Calculated properties

compound, symmetry, case, theory, remark, theoretical minimum direct energy gap [eV], observed
Si3N4, I-43d, on the lattice of Ge3N4, HSE06@PBE, -, 4.372, "unstrained Si3N4 (cubic spinel, Fd-3m): band gap = 4.8 eV (powder, soft X-ray absorption and emission spectroscopy)"
rhombohedral TiBaO3, -, -1% uniaxial strain along [0001], HSE06, -, 4.362, "unstrained TiBaO3 (tetragonal, P4mm): smallest direct gap = 3.05 eV (single crystal, 298 K, from k^2 extrapolation, optical absorption edge)"
ordered Mg0.25Zn0.75S, No. 25, +3% biaxial strain in the (001) plane, HSE06@PBE, -, 3.126, "Mg0.25Zn0.75S (alloy, P63mc): band gap = 3.95 eV (film, 300 K, optical transmission)"
brookite (TiO2), -, +0.5% biaxial strain in the (001) plane, RPBE, -, 2.357, "unstrained TiO2 (brookite, Pbca): band gap = 3.0 eV"
ruthenium oxide RuO4, No. 15, -, HSEsol, -, 3.558, -
ordered MoS1.5Se0.5, No. 11, +1.2% biaxial strain in the (001) plane, HSE06@PBE, -, 1.847, -
AlGa2PAs2, No. 156, -, GW (G₀W₀@PBE), -, 1.599, -
ZrSi2N4, No. 160, +2.4% biaxial strain in the (0001) plane, HSE06@PBE, -, 3.579, -
MnPSe3, No. 12, on the lattice of MnPS3, rev-vdW-DF2, doubtful: the gap is so narrow that the bands may be crossed or inverted, 0.144, unstrained MnPSe3 (R-3): band gap = 2.5 eV
NbTa3Li2Ag2O12, No. 146, +1.6% biaxial strain in the (0001) plane, rSCAN, -, 2.415, -
ordered Sc0.75Al0.25N, No. 123, -, PBE0, -, 1.839, -
LuYSi2O7, No. 5, +1.6% biaxial strain in the (001) plane, vdW-DF2, -, 4.497, -
GeSi2N4, No. 160, -, GLLB-SC, -, 4.710, -
ordered Ge1.5Si1.5N4, No. 6, "-2.25% uniaxial strain along [010], other dimensions held", PBEsol, -, 3.453, -
ordered InSe0.5S0.5, No. 164, -, GW (G₀W₀@PBE), -, 1.164, -
lithium tantalum niobium oxide Li2TaNbO6, No. 146, +2.25% biaxial strain in the (11-20) plane, LDA, -, 3.310, -